Simulation summary

[PET-OMat-S (machine-learned potential)] Ag6 Cu1 (Immm): bulk modulus = 91 GPa
[r2SCAN meta-GGA] Mo1 Nb2 W1 (110) surface (P4/mmm), t_film = 4.5 Å: mean distance to the nearest neighbour = 2.646 Å, distance between the film's outermost nuclei = 2.224 Å, shortest distance between two atoms = 2.641 Å
[r2SCAN+D3(BJ)] Mo1 S4 W1 (P-6m2): calculated widest gap near the Fermi level = 0.973 eV, calculated gap between filled and empty levels = 0.973 eV [measured: Mo1 S4 W1 (alloy, P63/mmc): band gap 1.4 eV (photoluminescence at ambient conditions)]
[r2SCAN meta-GGA] Al1 Rh1 Ru1 Si1 (F-43m): density of states within about 0.4 eV of the Fermi level = 0.337 states/eV per atom